{"compound": "FeSi-type ruthenium monosilicide", "method": "HSE06 with spin-orbit coupling", "calculated band gap E_g [eV]": 0.7, "lab value": "band gap 0.31 eV (activated resistivity)"}
{"compound": "CaTa2O6 (calcium metatantalate)", "space_group": "Pnma, #62", "method": "DD-r²SCANH with spin-orbit coupling", "calculated band gap E_g [eV]": 6.0, "lab value": "CaTa2O6 (phase not stated): band gap 4.0 eV"}
{"compound": "Li2EuSiSe4", "space_group": "I-42m, #121", "method": "HSE", "calculated band gap E_g [eV]": 2.5}
{"compound": "intermetallic Cu3Ga", "space_group": "Fm-3m, #225", "method": "r²SCAN", "calculated band gap E_g [eV]": 0.0}
{"compound": "Sr2GdRuO6", "space_group": "P21/c", "method": "HSE", "calculated band gap E_g [eV]": 2.4}
{"compound": "Ca3Tm2Ge3O12 garnet", "method": "DD-RSH-CAM", "remark": "4f levels left out", "calculated band gap E_g [eV]": 7.2}
{"compound": "chalcopyrite magnesium silicon arsenide", "method": "HSE", "calculated band gap E_g [eV]": 1.8, "lab value": "band gap 1.83 eV"}
{"compound": "Cs2PbO2 (cesium lead oxide)", "space_group": "P-1, #2", "method": "r²SCANh", "calculated band gap E_g [eV]": 2.7}
{"compound": "AgZnInSe3 (silver zinc indium selenide)", "space_group": "C2221, #20", "method": "HSE", "calculated band gap E_g [eV]": 1.2}
{"compound": "Sr2(CN2)Cl2", "space_group": "C2/m", "method": "HSE", "calculated band gap E_g [eV]": 5.5}
{"compound": "BiTiNbO6 (bismuth titanium niobium oxide)", "space_group": "P1, #1", "method": "DD-r²SCANH with spin-orbit coupling", "calculated band gap E_g [eV]": 3.9}
{"compound": "LiN", "space_group": "Immm", "method": "HSE", "calculated band gap E_g [eV]": 0.0}